Task: estimate the r2SCAN meta-GGA result for the (041) face of Fe$_{7}$Ni$_{5}$ in No. 65.
Answer: surface energy 2.5 J/m²

Q: What does HSE06 hybrid DFT give for Y$_{2}$VO$_{5}$ in No. 62?
A: The theoretical band gap is 3.4 eV.

Task: estimate the r2SCAN meta-GGA result for Ta$_{4}$Pd in No. 69.
Answer: density 15.91 g/cm³, energy above competing phases 44 meV/atom, cohesive energy 7.31 eV/atom and states at Fermi level 0.95 per eV per atom

Task: estimate the r2SCAN meta-GGA result for indium trichloride in No. 63.
Answer: volume 30 Å³ per atom

Q: What does r²SCAN+U give for FeSbO4 in Cmmm?
A: The shear modulus is 103 GPa and the Young's modulus is 265 GPa.

Task: estimate the HSE06 hybrid DFT result for BeHgGe2As4 in I-4.
Answer: theoretical band gap 0.8 eV

Task: estimate the r2SCAN meta-GGA result for the (010) face of HgZn$_{2}$Te$_{3}$ in No. 9.
Answer: surface energy 0.2 J/m²

Task: estimate the r2SCAN meta-GGA result for a neutral N vacancy in Mg2HfTa3N6 in P63/mcm.
Answer: change of the net moment by a vacancy 0.00 μB

Task: estimate the r2SCAN meta-GGA result for brucite magnesium dihydroxide.
Answer: volume 8 Å³ per atom
Experimentally, Mg(OH)2 (P-3m1) has a volume of 8.20 Å³/atom (diffraction).

Task: estimate the r2SCAN meta-GGA result for Sr2Zn5Ga3 in P-4m2.
Answer: formation energy -0.4 eV per atom

Task: estimate the r2SCAN meta-GGA result for SrAs$_{2}$O$_{6}$ in No. 162.
Answer: formation energy -1.9 eV per atom

Task: estimate the r²SCAN+D4 result for ZnSb$_{2}$Te$_{4}$ in No. 166.
Answer: barrier to sliding 2.05 meV/Å²